Calculated properties

r2SCAN run on 1T-zirconium(IV) sulfide (P3̄m1) finished: computed band gap = 1.4 eV [measured: band gap = 1.68 eV (1T)]
r2SCANh, Reuss's bound, as under hydrostatic pressure run on BaV₂O₆·H₂O (P2₁2₁2₁) finished: bulk modulus = 31 GPa
vdW-DF-cx run on Mg3Al2Si3O12 (Ia-3d) finished: lattice constant a = 11.498 Å [measured: a = 11.44 Å (garnet)]
SCAN run on AlInP₂ (I4̄2d) finished: volume = 23 Å³/atom
vdW-DF3-opt2 run on cyanospinel mercuric potassium cyanide finished: isotropic shear modulus = 2.11 GPa, isotropic Young's modulus = 6.09 GPa, isotropic Poisson's ratio = 0.444, elastic constant C11 = 22.5 GPa, elastic constant C12 = 15.9 GPa, elastic constant C13 = 15.9 GPa
vdW-DF-cx run on ZnTe (zinc telluride) (remark: without LO-TO splitting) finished: highest zone-center phonon = 179 cm-1 [measured: highest zone-centre phonon = 176.8 cm⁻¹ (inelastic neutron scattering at room temperature)]
vdW-DF3-opt2 run on orthorhombic calcium dibromide finished: formation energy = -2.1 eV/atom [measured: formation enthalpy = -162.2 kcal/mol (298 K)]
SCAN run on K₃NaSe₈Sn₃ (P4/nbm) finished: computed band gap = 1.8 eV [measured: K3NaSe8Sn3 (tetragonal): band gap = 2.2 eV]
HSE06 run on Na₂O₁₁Ta₄ (R3̄c), at the r²SCAN equilibrium geometry finished: computed band gap = 5.0 eV [measured: band gap = 4.1 eV (powder, UV-vis diffuse reflectance)]
vdW-DF2 run on chalcopyrite zinc germanium diarsenide (I4̄2d) finished: elastic constant C33 = 73.2 GPa, elastic constant C44 = 39.1 GPa, elastic constant C66 = 38.0 GPa
G₀W₀@r2SCAN, plus r2SCAN's shift by spin-orbit coupling run on In₂Te₃ (diindium tritelluride) (Imm2), after r2SCAN+rVV10 structural relaxation finished: computed band gap = 1.1 eV [measured: In2Te3 (sphalerite, F-43m): band gap = 1.04 eV]
revPBE run on chalcopyrite zinc silicon diarsenide finished: electronic permittivity = 13.1 [measured: electronic permittivity = 10.308 (in the basal plane)]